Crystal; Symmetry; System; observed; Functional; Remark; Result
diamond-cubic Ge; -; -; volume 22.63 Å³/atom (298 K, diffraction); PBE; -; cell volume per atom 24.0 Å³ per atom
Bi2SbAsSe3Te3; -; sheet; -; HSE06; -; calculated band gap 1.11 eV
Ge2HfN4; Pm; +3% biaxial strain in the (010) plane; -; PBE; -; effective mass of electrons 0.28 m_e
AlBN₂; R3m, #160; +1% biaxial strain in the (0001) plane; -; PBEsol; -; "a-axis lattice constant 2.875 angstrom; unit cell dimension c 13.97 angstrom; crystallographic density D_x 3.277 g/cm³; average nearest-neighbour interatomic distance 1.648 angstrom; smallest first-neighbour distance of boron 1.518 angstrom; largest B–ligand distance in the first coordination shell 1.518 angstrom"
Zn₃MgO₄; Pmm2, #25; -0.8% uniaxial strain along [100]; -; rigid-ion Morse (force field); -; "E_strained − E_unstrained 0.231 meV per atom; stress along the uniaxial loading direction (positive for tension) -0.796 GPa"
Li3Ga; Fm-3m; -; -; r2SCAN; doubtful; average v_F 8.591 10⁵ m/s
luzonite-type Ga₃InAs₄; -; +2.4% biaxial strain in the (001) plane; -; PBEsol; -; cell volume per atom 24.6 Å³ per atom
VInMg₂O₆; Cc, #9; +3% biaxial strain in the (001) plane; -; HSEsol; -; calculated band gap 3.23 eV
Nb₂TiZrN₄; R3m, #160; -1% biaxial strain in the (0001) plane; -; r2SCAN; -; perpendicular strain ε_⊥ along the (0001) normal 0.946 %
HgMgPBr; R3m, #160; -; -; PBEsol; -; "crystallographic density D_x 4.941 g/cm³; average nearest-neighbour interatomic distance 2.503 angstrom; a-axis lattice constant 4.306 angstrom; unit cell dimension c 21.09 angstrom; mean distance d_avg of the 4 nearest atoms from the P site 2.477 angstrom"
InLaSb; I4₁md, #109; on the lattice of LaInBi; -; PBE; -; mean density of states in a window of roughly ±0.2 eV centred on E_F 0.480 states/eV per atom
Ni₃CoSi₈; R-3m, #166; -2% uniaxial strain along [100]; -; LDA; -; cell volume per atom 12.5 Å³ per atom
SnCo₂Au; P-6m2, #187; spins alternating (0001) planes; -; PBEsol; -; magnetic moment per atom 0.00 μB per atom
Sn₂WS₆; -; sheet; -; PBE; -; E_f -0.18 eV/atom
Cd5S2Se2Te; I-4m2; -; -; PBE+D3(BJ); -; effective mass of electrons 0.07 m_e
TiZrBa₂O₆; Fm-3m, #225; +1.5% uniaxial strain along [110]; -; PBEsol; doubtful: the result may have an error that comes from the set-up or the analysis; effective mass of electrons 0.59 m_e
Bi₃Al₂Ga; P3m1, #156; -; -; LDA (VWN); -; calculated band gap 0.00 eV
SnGeSTe; R3m; -; -; r2SCAN; -; softest optical mode frequency at q = 0 (negative if unstable) 57.24 cm^-1
GeSiO₄; C2, #5; -2.4% biaxial strain in the (001) plane; -; PBE; -; effective mass of electrons 0.58 m_e
InGaO3; Cm; +2% uniaxial strain along [010], other dimensions held; -; r2SCAN; -; effective mass of electrons 0.21 m_e
NbSSe; -; sheet, -3% biaxial strain in its plane; -; PBEsol; -; calculated band gap 0.00 eV
CdPbSSe; R3m, #160; -; -; PBE; -; E_f -0.52 eV/atom
HfZnO₃; R3c, #161; -; -; PBE; doubtful: it includes the strain energy of another functional's geometry; E_f -2.67 eV/atom
potarite (PdHg); P4/mmm; -; formation enthalpy -11.3 kcal/mol, or -0.245 eV/atom; MACE-MPA-0 (machine-learned potential); -; E_f -0.17 eV/atom